Computed values

According to DFT-PBE, L12 MnNi3 (Pm-3m) has a DOS within ~0.2 eV of EF of 1.051 states/eV per atom, an average band velocity magnitude at EF of 2.314 10⁵ m/s, a spin polarisation of the electronic states near the Fermi level of 7.65 % and a largest single-site spin moment (m_max) of 3.117 Bohr magnetons. Experiment gives MnNi3 (Pm-3m) an ordered moment of 3.18 μB (for Mn, ordered alloy, average Mn moment). According to DFT-PBEsol, the (110) Mo3MnAl2 surface (P4mm) (6.6 Å thick film) (remark: doubtful) has a DOS within ~0.2 eV of EF of 0.718 states/eV per atom. At the HSE06@PBE level, zinc tungstate (P2/c) shows a calculated bandgap of 4.7 eV. At the vdW-DF-C09 level, Sn2SH2 (C2/m) shows a calculated ε(lowest unoccupied) − ε(highest occupied) of 0.016 eV. At the DFT-PBE level, a slab cut parallel to the (001) plane of CuAl4 (~12 Å thick ({311} of the parent cubic lattice), outermost Al replaced by Mg) shows a DOS within ~0.2 eV of EF of 0.400 states/eV per atom. At the PBE+D3(BJ) level, an I dopant on a Te site (I_Te) (site 1 of 2) in ordered ZnSe0.5Te0.5 (P2) (1-in-6 replacement) shows a calculated largest Eg near the Fermi energy of 0.540 eV and a calculated ε(lowest unoccupied) − ε(highest occupied) of 0.000 eV. Measurements on undoped ZnSe0.5Te0.5 (alloy, F-43m) find a band gap of 2.3 eV. According to DFT-r2SCAN, the (11-20) CuPt-type In0.5Ga0.5As surface (4.2 Å thick film) has a calculated minimum direct band gap of 2.054 eV. In experiments on In0.5Ga0.5As (alloy, F-43m), the band gap is 0.72 eV (polycrystal, 300 K, direct, n = 5e16 to 2.5e18 cm-3, photoconductivity). At the DFT-PBE level, a Pb dopant on a Ga site (Pb_Ga) (site 3 of 3) in Mg2ScGa3O8 (Cm) (1-in-6 replacement) (remark: doubtful) shows a net spin magnetisation per cell of 0.095 Bohr magnetons and a largest single-site spin moment (m_max) of 0.021 Bohr magnetons. At the DFT-PBEsol level, a (101) film of GeO2 (about 7 Å thick) shows an EA of 6.3 eV. According to DFT-PBEsol, the (001) surface of CoCuTe4 (P21/c) (9.5 Å film) has an average distance from each atom to its closest neighbor of 2.513 Å, a geometric slab thickness excluding atomic radii of 8.095 Å and a shortest interatomic contact of 2.452 Å. At the DFT-PBEsol level, AlB3P4 (P-43m) shows a theoretical density of 2.784 g cm⁻³, an average distance from each atom to its closest neighbor of 2.049 Å, an a-axis lattice constant of 4.782 Å, an average distance between Al and its 4 nearest neighbours of 2.226 Å and an average distance between B and its 4 nearest neighbours of 2.024 Å. At the DFT (LDA) level, a neutral Al vacancy (V_Al) in a sheet of aluminum chloride (32-atom simulation cell) shows an ionisation energy of 7.4 eV. At the DFT-r2SCAN level, the (110) surface of zinc-blende BP (F-43m) (6.4 Å film) shows an EA of 5.1 eV. At the DFT-PBEsol level, a P dopant on a Se site (P_Se) (site 5 of 6) in Mg3Cd2ZnSe6 (Cm) (5.56% P-doped) shows an a-axis lattice constant of 15.39 Å, a b of 4.207 Å, a c of 10.03 Å, an average nearest-neighbor distance at the 4-coordinate dopant site of 2.496 Å and a volume change per atom of -0.463 %. According to DFT-PBE, a slab cut parallel to the (001) plane of hafnium carbide (≈12 Å thick, Hf → Nb substitution at the outermost Hf sites) has a DOS within ~0.2 eV of EF of 0.177 states/eV per atom. At the DFT (LDA) level, Hf2CN (P4/mmm) shows a DOS within ~0.4 eV of EF of 0.220 states/eV per atom and an energy of mixing ΔE_mix (reference states: HfN and HfC, both in space group Fm-3m) of -59.06 meV atom⁻¹. According to DFT (LDA), the (10-10) surface of Cu2Al3 (P-3m1) (3.6 Å film) has a calculated bandgap of 0.0 eV. According to DFT-PBEsol, Zn substituting for Al in Fe3Al (Fm-3m) (1 in 8) has a substitution energy E_sub of 1.1 eV. At the DFT-r2SCAN level, a Ge dopant on a Ga site (Ge_Ga) in In2GaAlSb4 (P1) (1-in-4 replacement) shows an a-axis lattice constant of 4.515 Å, a b of 7.792 Å, a c of 7.790 Å, an average nearest-neighbor distance at the 4-coordinate dopant site of 2.735 Å and a volume change per atom of 0.945 %. According to PET-OMAD-S+D3(BJ) (machine-learned potential), a neutral As-on-In antisite defect (As_In) (site 4 of 6) in ordered InP0.5As0.5 (Pmm2) (24-atom cell, μi = μi(pure element)) has a formation energy of 1.8 eV. According to DFT (LDA), the (10-10) surface of 2H-SiC (P63mc) (8.0 Å film, hydrogen-capped) (remark: doubtful: it includes the strain energy of another functional's geometry) has a γ (relative to bulk and molecular H2) of -0.100 J/m2. According to DFT-PBE, lanthanum ferrite (Pm-3m) has a DOS within ~0.4 eV of EF of 0.461 states/eV per atom, a spin polarisation of the electronic states near the Fermi level of -61.35 % and a largest single-site spin moment (m_max) of 2.385 Bohr magnetons. Experimentally, LaFeO3 (Pnma) has an ordered moment of 4.4 μB (for Fe, 110 K, neutron powder diffraction). According to DFT-PBEsol, the (10-10) AuCuSn2 surface (P-3m1) (3.7 Å thick film) has a workfunction of 4.4 eV. At the DFT-PBEsol level, the (11-20) surface of Ga4AlAs5 (Cm) (8.1 Å film) shows a surface formation energy of 0.7 J/m2. At the DFT-PBE level, the (001) CrB-type niobium monoboride surface (Cmcm) (6.3 Å thick film) shows an average distance from each atom to its closest neighbor of 2.050 Å, a geometric slab thickness excluding atomic radii of 4.632 Å and a shortest interatomic contact of 1.776 Å. According to DFT-PBE, the (001) fcc iron surface (7.0 Å thick film) (remark: not the ground state) has a largest single-site spin moment (m_max) of 2.690 Bohr magnetons. At the DFT-PBE level, CsRb3Pt2Cl12 (P-4m2) shows an average high-frequency dielectric constant of 3.001 and a n∞ (orientational average) of 1.732. According to DFT-PBEsol, FeB4 (Pnnm) has a V/N of 7 Å^3/atom. Experiment gives it a volume of 7.28 Å³/atom (diffraction). At the PBE+rVV10L level, a slab cut parallel to the (11-20) plane of SrMg2CO (approximately 8 Å thick, indexed in the ordered unit cell, with Pb on the outermost Sr sites) shows an ionisation energy of 3.9 eV. According to DFT (LDA), ScAsSe2Te (R3m) (remark: doubtful: the gap is so narrow that the bands may be inverted) has a reciprocal of the direction-averaged inverse hole effective mass of 0.127 mₑ. According to PBEsol+D3, neutral interstitial O (O_i) in AlBN2 (P3m1) (biaxially strained by -1.6% in the (0001) plane, cell of 36 atoms) has a calculated largest Eg near the Fermi energy of 3.933 eV and a calculated ε(lowest unoccupied) − ε(highest occupied) of 3.933 eV. At the DFT-PBEsol level, ordered PbSe0.8Te0.2 (C2/m) shows an a-axis lattice constant of 7.549 Å, a b of 4.358 Å and a c of 17.96 Å.